formula; symmetry; system; method; remark; result; experiment
monoclinic ordered Hf0.25Zr0.25Ti0.5Si2; #6; neutral silicon vacancy (V_Si) (site 8 of 8), 24-atom cell, from the pure elements; DFT (PBEsol); -; defect formation enthalpy ΔH_f 1.76 eV; -
tetragonal Fe3Co2Pd; #123; (110) surface plane, 5.8 Å film; r2SCAN meta-GGA; doubtful; spin polarisation in the vicinity of the Fermi level -54.37 %; -
trigonal Ta2WAlC2; #156; neutral aluminum vacancy (V_Al) (next to 6 Al, 3 Ta and 3 W), 48-atom cell, from the pure elements; DFT (PBEsol); -; defect formation enthalpy ΔH_f 2.18 eV; -
orthorhombic UCo2Ge2; #65; silicon incorporated on the germanium sublattice (Si_Ge) (site 1 of 2), 1 in 12; DFT (PBEsol); -; "a-axis length 5.628 Å; unit-cell parameter b 5.627 Å; length of lattice vector c 9.498 Å; mean distance between the dopant and its 5 nearest neighbours 2.260 Å; relative change in volume per atom -0.644 %"; -
tetragonal ZrTa4; #87; scandium incorporated on the tantalum sublattice (Sc_Ta), 1 in 20; DFT (PBEsol); -; DOS near E_F (about ±0.4 eV) 1.340 states/eV per atom; -
tetragonal ScZrTiAl; #129; -; PBEsol+DMFT; -; "largest persistent d-electron local moment in the paramagnet 0.176 Bohr magnetons; largest instantaneous d-shell magnetic moment 1.647 Bohr magnetons; mass enhancement factor 1.091"; -
cubic ordered BaZr0.5Ti0.5O3; #225; neutral zirconium-on-titanium antisite defect (Zr_Ti), 40-atom cell; DD-RSH-CAM; -; "calculated largest energy gap near the Fermi level 5.097 eV; calculated HOMO-LUMO energy gap ΔE_HL 5.097 eV"; undoped BaZr0.5Ti0.5O3 (alloy, Pm-3m): band gap 3.3 eV (diffuse reflectance)
hexagonal ScNi3Ga2; #194; (10-10) surface plane, 10.5 Å film; DFT (PBEsol); -; surface formation energy 2.08 J/m²; -
VMo4Si10; I4/mmm; -; MS-PBEl; -; DOS near E_F (about ±0.4 eV) 0.201 states/eV per atom; -
cubic TiTcPtAl; #216; germanium incorporated on the aluminum sublattice (Ge_Al), 12.5% Ge; MGGAC; -; "calculated largest energy gap near the Fermi level 0.317 eV; calculated HOMO-LUMO energy gap ΔE_HL 0.000 eV"; -
Ti2CSi; P63/mmc; Bi substituting for Si, 1 in 8; DFT-LDA; -; DOS near E_F (about ±0.4 eV) 0.385 states/eV per atom; -
orthorhombic K2CuBr3; #62; neutral bromine vacancy (V_Br) (site 1 of 3), 48-atom cell; r2SCAN+D3(BJ); -; "total spin moment per cell 1 Bohr magnetons; largest atomic spin magnetic moment 0.177 Bohr magnetons"; -
tetragonal IrNi3; #123; (110) surface plane, 11.0 Å film; DFT-LDA; doubtful: it includes the strain energy of another functional's geometry; surface formation energy 2.87 J/m²; -
tetragonal Zr2CrIr2CuAl2; #115; neutral chromium-on-copper antisite defect (Cr_Cu), 32-atom cell; r2SCAN+rVV10; -; "DOS near E_F (about ±0.4 eV) 0.317 states/eV per atom; spin polarisation in the vicinity of the Fermi level 54.30 %; total spin moment per cell 16.98 Bohr magnetons; largest atomic spin magnetic moment 3.480 Bohr magnetons"; -
monoclinic Cs2Po5; #12; -; r2SCAN meta-GGA; -; "a-axis length 12.30 Å; unit-cell parameter b 9.870 Å; length of lattice vector c 6.173 Å; volumetric mass density 6.681 g/cm3; average nearest-neighbor distance ⟨d_NN⟩ 3.347 Å; lattice parameter β (conventional cell) 119.6 deg"; -
trigonal Ta2NbWS8; #156; phosphorus incorporated on the sulfur sublattice (P_S) (site 4 of 8), 1 in 32; rVV10; -; DOS near E_F (about ±0.4 eV) 0.524 states/eV per atom; -
CsPbInBr4Cl2; C2; -; DFT (PBEsol); -; volume per atom 39.1 A^3/atom; -
tetragonal La5In2As; #140; -; optPBE-vdW; -; DOS near E_F (about ±0.4 eV) 1.033 states/eV per atom; -
orthorhombic Ca3NbN3; #63; oxygen incorporated on the nitrogen sublattice (O_N) (6-fold site), 1 in 12; DFT-LDA; doubtful; "total spin moment per cell 0.001 Bohr magnetons; largest atomic spin magnetic moment 0.000 Bohr magnetons"; -
Ni2AuCuSn4; P-3m1; Bi substituting for Sn (next to 3 Cu and 3 Ni), 1 in 16; SOGGA; doubtful: it includes the strain energy of another functional's geometry; energy of substitution 0.50 eV; -
tetragonal Mg2YPt9; #123; -; r2SCAN meta-GGA; -; DOS near E_F (about ±0.4 eV) 0.735 states/eV per atom; -
orthorhombic YIrGe; #62; (010) surface plane, 8.5 Å film; r2SCAN+SOC; -; surface formation energy 1.63 J/m²; -
GaNbO4; P2/c; (001) surface, 9.9 Å film; HISS+SOC; -; ionization energy 8.68 eV; -
monoclinic In3PSb2; #8; (010) surface plane, 13.4 Å film; optPBE-vdW; -; CBM depth below vacuum 4.28 eV; -